DFT results

crystal  space group  case  lab value  functional  result
hexagonal NaSnP  P6₃mc  -  -  rev-vdW-DF2  atomic volume 25.6 A^3/atom
ScMgGa  P-62m  -  -  r2SCAN  heat of formation -0.32 eV atom⁻¹
tetragonal SmAg₅Sb₂  P4/nmm  -  -  the free ion's multiplets  free-ion μ_eff of the f ion at 300 K 1.6 μB
orthorhombic Cs₂Na(BF₄)F₂  Amm2  -  -  r2SCAN  bulk modulus B 26 GPa
triclinic SrCaCo₂O₅  P1  -  -  r²SCAN+U  ρ 4.78 g/cc; formation energy with respect to competing phases 42 meV per atom
tetragonal Rb₃Mg₂Cl₄F₇  I4/mmm  -  -  r²SCAN+rVV10  magnetic moment per atom 0.00 μB/atom
tetragonal TlAuI₂  I4/mcm  -  -  HSE06  magnetic moment per atom 0.00 μB/atom
cubic LiCu₃ZrSe₄  P4̄3m  -  -  HSE06  calculated energy band gap 2.65 eV
tetragonal VWO₄  I4₁md  -  -  r²SCAN+U  calculated lowest direct bandgap 0.62 eV
orthorhombic Hg₃Au₂S₄  I222  NM calculation  -  r²SCAN+rVV10  atomic volume 24.5 A^3/atom
tetragonal Rh₂FeSn  I4/mmm  -  -  r2SCAN  heat of formation -0.38 eV atom⁻¹
hexagonal Y₂ScH₃Te₃  P6̄m2  -  -  GW (G₀W₀@r²SCAN)  calculated energy band gap 2.11 eV
trigonal HfNbGaC  P3m1  -  -  r2SCAN  magnetic moment per atom 0.00 μB/atom
MgPH2Br  I212121  -  -  r2SCAN  atomic volume 23.5 A^3/atom
orthorhombic Rb₂HgBr₄  Pbam  -  -  r²SCAN+rVV10  bulk modulus B 18 GPa
cubic FeCoGaGe  F4̄3m  double counting: fixed, kelvin: 600  -  PBEsol+DMFT at 600 K with a fixed double counting, paramagnetic  paramagnetic DMFT band gap 0.0 eV; DMFT mass enhancement 1/Z 1.7; γ per formula unit (DMFT) 9.6 mJ/(mol K²); maximum single-axis long-lived local moment of the paramagnetic phase from DMFT 0.5 μB; largest single-axis instantaneous local moment from dynamical mean-field theory 1.75 μB
tetragonal LuAgSe₂  I4₁/amd  -  -  r²SCAN+rVV10  atomic volume 23.1 A^3/atom
orthorhombic LiTl₂Cl₃  Cmcm  -  -  r²SCAN+rVV10  heat of formation -1.50 eV atom⁻¹
orthorhombic GdZn₃  Pnma  -  -  PBE  largest local moment 7.02 μB; magnetisation μ0M 1.12 T; magnitude of the spin polarization at the Fermi level 33 %; FM stabilisation energy against the most favourable competing order 5 meV per magnetic atom
hexagonal Li₇N₂Br  P6̄m2  -  -  r²SCAN+rVV10  magnetic moment per atom 0.00 μB/atom
Li8TlPb  R-3m  no spin  -  r2SCAN  heat of formation -0.29 eV atom⁻¹
V2Fe4BeZn  R-3m  -  -  PBEsol  ρ 7.80 g/cc; total DOS at the Fermi energy 0.90 per eV per atom
monoclinic AlCr₂SeCl₇  Cm  -  -  r²SCAN+rVV10  atomic volume 22.1 A^3/atom
tetragonal AsCl₅  I4₁/amd  -  -  r²SCAN+D3  atomic volume 29.6 A^3/atom
tetragonal Tl₂GeTe₅  P4/mbm  -  -  r²SCAN+rVV10  magnetic moment per atom 0.00 μB/atom
tetragonal KLaTi₂O₆  P4/mmm  -  -  r²SCAN+U  atomic volume 12.0 A^3/atom
cubic Zr₄Ge₃As  Pm3̄m  -  -  PBE  ρ 6.65 g/cc; cohesive energy per atom 5.72 eV atom⁻¹; total DOS at the Fermi energy 0.36 per eV per atom
orthorhombic Mn₂B  -  -  Mn2B (I4/mcm): volume = 9.29 Å³/atom (diffraction)  PBE  atomic volume 8.9 A^3/atom
tetragonal LiPbIF₂  P4mm  -  -  HSE06  calculated lowest direct bandgap 4.36 eV
Ni2Mn3O6  C2  -  -  r²SCAN+U  atomic volume 10.6 A^3/atom
hexagonal Ta₂Cr₃Si  P6₃/mmc  -  -  r2SCAN  elastic shear modulus 148 GPa; Young's modulus E 372 GPa
orthorhombic SrMn₂O₄  Ama2  -  -  PBE+U  ρ 5.02 g/cc